Computed values

Q: What does r²SCAN give for SnSiSe₄ (I4̄, tetragonal) (remark: without LO-TO splitting)?
A: The ω_max(Γ) is 427 cm⁻¹.

Task: estimate the HSEsol result for WGe (P2₁3, cubic) (remark: without LO-TO splitting).
Answer: ω_max(Γ) 308 cm⁻¹

Q: What does GGA-PBEsol give for WTi₂ (I4/mmm, tetragonal) (remark: without LO-TO splitting)?
A: The ω_max(Γ) is 280 cm⁻¹.

Q: What does r2SCAN+D3(BJ) give for NbS₂ (R3̄m, rhombohedral) (at a pressure of 0.5 GPa) (remark: without LO-TO splitting)?
A: The ω_max(Γ) is 404 cm⁻¹.
In the lab, NbS2 (3-layer polytype, R3m) at ambient pressure shows a highest zone-centre phonon of 450 cm⁻¹ (Raman spectroscopy).

Task: estimate the GGA-PBEsol result for Nb₂AsP (Imm2, orthorhombic) (remark: without LO-TO splitting).
Answer: ω_max(Γ) 377 cm⁻¹

Q: What does r²SCAN give for GaInAu₂SeTe₃ (P1, triclinic) (at a pressure of 6 GPa) (remark: without LO-TO splitting)?
A: The ω_max(Γ) is 257 cm⁻¹.

Q: What does r²SCAN give for AlGa₂InSb₄ (I4̄, tetragonal) (remark: without LO-TO splitting)?
A: The ω_max(Γ) is 301 cm⁻¹.

Task: estimate the GGA-PBEsol result for InGa3P2As2 (P3m1) (at 4 GPa) (remark: without LO-TO splitting).
Answer: ω_max(Γ) 386 cm⁻¹

Task: estimate the HISS+SOC result for L12 TiPt3 (Pm-3m) (at 8 GPa) (remark: without LO-TO splitting).
Answer: ω_max(Γ) 193 cm⁻¹

Q: What does r²SCAN give for TlHg₂LiSe₂O₂ (C2, monoclinic) (remark: without LO-TO splitting)?
A: The ω_max(Γ) is 491 cm⁻¹.

Q: What does MACE-MPA-0 (machine-learned potential) give for SnBa₂Ge (Amm2, orthorhombic) (remark: without LO-TO splitting)?
A: The ω_max(Γ) is 143 cm⁻¹.

Q: What does PET-OMat-S (machine-learned potential) give for Nb2Re3 (C2/m) (remark: without LO-TO splitting)?
A: The ω_max(Γ) is 244 cm⁻¹.

Q: What does HSE give for CoSc₂ (I4/mcm, tetragonal) (in the Nb₂Co lattice) (remark: without LO-TO splitting)?
A: The ω_max(Γ) is 315 cm⁻¹.

Task: estimate the GGA-PBEsol result for LiNa₂OCl (P4/mmm, tetragonal) (remark: without LO-TO splitting).
Answer: ω_max(Γ) 675 cm⁻¹

Q: What does r²SCAN give for GaAlSrPo₄ (I222, orthorhombic) (remark: without LO-TO splitting)?
A: The ω_max(Γ) is 289 cm⁻¹.

Q: What does PET-MAD-S 1.6 (machine-learned potential) give for V₂S₃ (R3̄c, rhombohedral) (remark: without LO-TO splitting)?
A: The ω_max(Γ) is 435 cm⁻¹.

Task: estimate the r²SCAN result for Ga₃AlAsSb₃ (Pmm2, orthorhombic) (remark: without LO-TO splitting).
Answer: ω_max(Γ) 335 cm⁻¹

Task: estimate the HSE result for Al₂In₂P₃As (R3m, rhombohedral) (-1.5% biaxial strain parallel to (0001)) (remark: without LO-TO splitting).
Answer: ω_max(Γ) 449 cm⁻¹

Q: What does r²SCAN give for ThNF (R3̄m, rhombohedral) (+0.75% biaxial strain parallel to (0001)) (remark: without LO-TO splitting)?
A: The ω_max(Γ) is 563 cm⁻¹.

Task: estimate the GGA-PBEsol result for Cd₃S₂Se (R3m, rhombohedral) (remark: without LO-TO splitting).
Answer: ω_max(Γ) 289 cm⁻¹

Q: What does r²SCAN give for Al₄GaN₅ (I4/m, tetragonal) (at a pressure of 8 GPa) (remark: without LO-TO splitting)?
A: The ω_max(Γ) is 745 cm⁻¹.

Task: estimate the GGA-PBEsol result for Sr₄Sb₂O (I4mm, tetragonal) (-1.2% biaxial strain parallel to (001)) (remark: without LO-TO splitting).
Answer: ω_max(Γ) 310 cm⁻¹

Task: estimate the rVV10 result for NiScLiGe (F4̄3m, cubic) (remark: without LO-TO splitting).
Answer: ω_max(Γ) 408 cm⁻¹

Q: What does PET-OMat-S (machine-learned potential) give for Pd₃Ru (Pm3̄m, cubic) (remark: without LO-TO splitting)?
A: The ω_max(Γ) is 207 cm⁻¹.

Task: estimate the SevenNet-0 (machine-learned potential) result for SnCoMg₂ (P6₃/mmc, hexagonal) ([112̄0] axis strained by +2%, remaining dimensions unchanged) (remark: without LO-TO splitting).
Answer: ω_max(Γ) 285 cm⁻¹

Task: estimate the GGA-PBEsol result for Au6TeO6 (R-3) (remark: without LO-TO splitting).
Answer: ω_max(Γ) 532 cm⁻¹

Q: What does GGA-PBEsol give for RbAlC2O6 (R-3) (remark: without LO-TO splitting)?
A: The ω_max(Γ) is 1439 cm⁻¹.

Q: What does PET-OMat-S (machine-learned potential) give for VZrHfN₃ (P3m1, trigonal) (remark: not the ground state; without LO-TO splitting)?
A: The ω_max(Γ) is 535 cm⁻¹.

Q: What does GGA-PBEsol give for ScGeSb (P4/nmm, tetragonal) (remark: without LO-TO splitting)?
A: The ω_max(Γ) is 226 cm⁻¹.

Task: estimate the r2SCAN+D3(BJ) result for HfSSe (P3m1, trigonal) (-2% biaxial strain parallel to (0001)) (remark: without LO-TO splitting).
Answer: ω_max(Γ) 334 cm⁻¹

Task: estimate the GGA-PBEsol result for Pd₃VTi₄ (P4/mmm, tetragonal) (remark: without LO-TO splitting).
Answer: ω_max(Γ) 332 cm⁻¹

Q: What does GGA-PBEsol give for CuCoWTi (Pmmm, orthorhombic) (uniaxially strained by +1% along [001]) (remark: without LO-TO splitting)?
A: The ω_max(Γ) is 331 cm⁻¹.